DFT results

Sb3BiSe2Te4, sheet | HSE06@PBE | computed bandgap energy: 1.04 eV
Hf2ZrS6 in P-3m1, #164, -0.75% uniaxial strain along [1-100] | HSE06@PBE | computed bandgap energy: 1.67 eV
Cu2CdSnO4 in C2/m, #12 | r²SCAN | computed bandgap energy: 0.43 eV
MgAg2SiS4 in I-4, #82, +4.5% biaxial strain in the (001) plane | PBE+D3(BJ) | computed bandgap energy: 1.67 eV
NbP in Pnma, on the lattice of WP | GGA-PBEsol | computed bandgap energy: 0.00 eV; vs expt.: unstrained NbP (non-centrosymmetric tetragonal, I41md): band gap 0 eV (metallic, no gap)
SnSiO4 in Cmmm, +1% biaxial strain in the (010) plane | GLLB-SC | computed bandgap energy: 4.20 eV
ordered TiSn0.5Ge0.5O4 in Cmm2, #35 | HSE | computed bandgap energy: 3.30 eV
La2Ag4CdGa in R-3m | GGA-PBE | computed bandgap energy: 0.00 eV
ordered Ti0.5Hf0.5O2 in Cmmm, #65 | SCAN | computed bandgap energy: 2.54 eV; vs expt.: Ti0.5Hf0.5O2 (orthorhombic, Pbcn): optical gap 3.42 eV (film, as deposited, indirect allowed transition, XPS Hf:Ti 0.48:0.52, optical absorption)
KLuSn2O6 in Amm2, #38, at 1.5 GPa | HSE06@PBE | computed bandgap energy: 3.24 eV
fluorite-type LuH2 in Fm-3m, #225, +1% biaxial strain in the (111) plane, other dimensions held | WC | computed bandgap energy: 0.00 eV; vs expt.: unstrained LuH2 (cubic fluorite, Fm-3m): band gap 0 eV (metallic, no gap)
Cd4TeS3 in P-43m, +2.4% uniaxial strain along [111], other dimensions held | HSE | computed bandgap energy: 1.36 eV